Within PBE, MgBaNa2PNO8 [P3, trigonal] (uniaxial [11-20] strain of +2.4%) is found to have a volume per atom of 12 A^3/atom. zinc-blende InAs (-2% biaxial strain parallel to (001)) was studied in PBE+D3, where its elastic strain energy equals 5.164 meV atom⁻¹ and its average in-plane stress (tensile positive) equals -1.463 GPa. Within GFN1-xTB (tight binding), SnSi5C6 [P3m1] is found to have a lowest zone-center optical phonon frequency (negative if imaginary) of 80.08 cm⁻¹. Measurements on ScAuGe (P63mc) at ambient pressure find a volume of 18.34 Å³/atom (diffraction). Within PET-MAD-S 1.6 (machine-learned potential), ScAuGe [P63mc] (at 15 GPa) is found to have a volume per atom of 17 A^3/atom. Within PBE+D3(BJ), ZrCl4 [P2/c, monoclinic] is found to have an ε(0) of 6. Within PBE, In4AuNi6Pd [Pmm2, orthorhombic] (-0.8% biaxial strain parallel to (001)) is found to have a unit cell dimension a of 4.384 Å, a b of 5.151 Å, a c-axis lattice parameter of 8.947 Å, a density ρ of 9.163 g cm⁻³, an average nearest-neighbor distance ⟨dNN⟩ of 2.567 Å and a shortest Pd–neighbor distance in the first coordination shell of 2.550 Å. W3Ti3Nb2N8 [P3m1, trigonal] (+1% biaxial strain parallel to (0001)) was studied in PBEsol, where its electronic density of states near the Fermi level (within about 0.4 eV) equals 0.347 states/eV per atom, its elastic strain energy equals 4.463 meV atom⁻¹ and its average in-plane stress (tensile positive) equals 7.295 GPa. As measured, TiO2 (rutile, P42/mnm) has a highest zone-centre phonon of 826 cm⁻¹ (Raman-active B2g mode). TiO2 [P4_2/nmc, tetragonal] was studied in PBE (remark: without LO-TO splitting), where its highest-frequency Γ mode without LO–TO splitting equals 633 cm⁻¹. Within revTPSS, YSc2In3N6 [C2/m] (+0.5% biaxial strain in the (010) plane) is found to have an electron effective mass m* of 0.20 mₑ. InCo3BiS2 [R-3m] (+3% biaxial strain in the (0001) plane, other dimensions held) was studied in PBE, where its net magnetization equals 0.1 μB per atom. Ti3P2Se3 [P-62m, hexagonal] was studied in PBE, where its unit cell dimension a equals 7.116 Å, its c-axis lattice parameter equals 3.342 Å, its density ρ equals 5.013 g cm⁻³ and its average nearest-neighbor distance ⟨dNN⟩ equals 2.527 Å. A sheet of ordered Cd0.5Zn0.5F2 (uniaxial strain εxx = +3.6%, x ∥ shortest lattice vector) was studied in PBE+SOC (remark: doubtful), where its harmonic mean of the directional hole effective masses equals 3.034 mₑ. AlScP2 [R-3m, rhombohedral] (with the lattice vectors of ScAlAs2) was studied in PBE, where its electronic density of states near the Fermi level (within about 0.2 eV) equals 0.133 states/eV per atom. Experiment gives unstrained InN (P63mc) a volume of 15.39 Å³/atom (diffraction). Within GFN1-xTB (tight binding), wurtzite InN (-3% biaxial strain parallel to (10-10)) is found to have a volume per atom of 17 A^3/atom. LiBiSn2O6 [R3] was studied in PBEsol, where its unit cell dimension a equals 5.576 Å, its c-axis lattice parameter equals 14.03 Å, its density ρ equals 7.244 g cm⁻³, its average nearest-neighbor distance ⟨dNN⟩ equals 2.095 Å, its shortest O–neighbor distance in the first coordination shell equals 2.036 Å and its first-shell O bond distance (max.) equals 2.383 Å. K3Sb2Cl9 [P321, trigonal] was studied in r2SCAN, where its harmonic mean of the directional hole effective masses equals 0.806 mₑ.